{"formula": "ε-InSe", "case": "C at the Se position (site 1 of 2), 1 out of 16", "xc": "r2SCAN+rVV10", "lattice constant a [Å]": 4.010, "length of lattice vector c [Å]": 16.49, "⟨d⟩ from the doped site to its 3 NNs [Å]": 2.167, "relative change in mean atomic volume [%]": -2.496}
{"formula": "Sc2RuPd", "sg": "P4/mmm, #123", "xc": "r2SCAN meta-GGA", "lattice constant a [Å]": 3.261, "length of lattice vector c [Å]": 6.418, "theoretical density [g cm⁻³]": 7.237, "mean nearest-neighbour distance [Å]": 2.788, "mean interatomic distance between ruthenium and its 8 nearest neighbouring atoms [Å]": 2.767}
{"formula": "In3P2As", "sg": "P1, #1", "xc": "r2SCAN meta-GGA", "lattice constant a [Å]": 5.972, "cell length b [Å]": 7.315, "length of lattice vector c [Å]": 8.443}
{"formula": "La4Sb3O4", "sg": "C2, #5", "xc": "DFT (PBEsol)", "lattice constant a [Å]": 4.079, "cell length b [Å]": 14.51, "length of lattice vector c [Å]": 8.471}
{"formula": "CaBiO2I", "sg": "I4mm, #107", "case": "In at the Ca position, 1 out of 5", "xc": "r2SCAN meta-GGA", "lattice constant a [Å]": 3.995, "length of lattice vector c [Å]": 13.42, "⟨d⟩ from the doped site to its 4 NNs [Å]": 2.235, "relative change in mean atomic volume [%]": -0.555}
{"formula": "MnFe2Ge3", "sg": "Cmmm, #65", "case": "Al at the Ge position (site 2 of 2), 1 out of 18", "xc": "r2SCAN meta-GGA", "lattice constant a [Å]": 4.972, "cell length b [Å]": 8.664, "length of lattice vector c [Å]": 4.119, "⟨d⟩ from the doped site to its 6 NNs [Å]": 2.540, "relative change in mean atomic volume [%]": -0.209}
{"formula": "Ti2GaN", "sg": "P63/mmc", "case": "Zn substituting for Ga, 1 in 8", "xc": "DFT (PBEsol)", "lattice constant a [Å]": 2.979, "length of lattice vector c [Å]": 13.19, "⟨d⟩ from the doped site to its 12 NNs [Å]": 2.871, "relative change in mean atomic volume [%]": 0.095}
{"formula": "DyRh2Si2", "sg": "I4/mmm, #139", "xc": "DFT (PBEsol)", "lattice constant a [Å]": 4.019, "length of lattice vector c [Å]": 9.913, "measured": "a = 4.022, c = 9.9 Å"}
{"formula": "SrCuSF", "sg": "P4/nmm, #129", "xc": "HSE06 hybrid DFT", "lattice constant a [Å]": 3.957, "length of lattice vector c [Å]": 8.691, "theoretical density [g cm⁻³]": 4.934, "mean nearest-neighbour distance [Å]": 2.444, "minimum interatomic distance [Å]": 2.428, "measured": "a = 3.957, c = 8.66 Å (diffraction)"}
{"formula": "La2O3", "sg": "R-3", "xc": "r2SCAN meta-GGA", "lattice constant a [Å]": 6.266, "length of lattice vector c [Å]": 16.60}
{"formula": "Sn4PtS2Se8", "sg": "P3m1, #156", "xc": "r2SCAN+rVV10", "lattice constant a [Å]": 3.768, "length of lattice vector c [Å]": 29.98}
{"formula": "Li2PtO3", "sg": "C2/m, #12", "xc": "r2SCAN meta-GGA", "lattice constant a [Å]": 5.194, "cell length b [Å]": 8.986, "length of lattice vector c [Å]": 5.071, "theoretical density [g cm⁻³]": 7.673, "mean nearest-neighbour distance [Å]": 2.055, "angle between the a and c axes of the conventional cell [deg]": 110.0, "measured": "a = 5.184 Å (on the paper's own axes)"}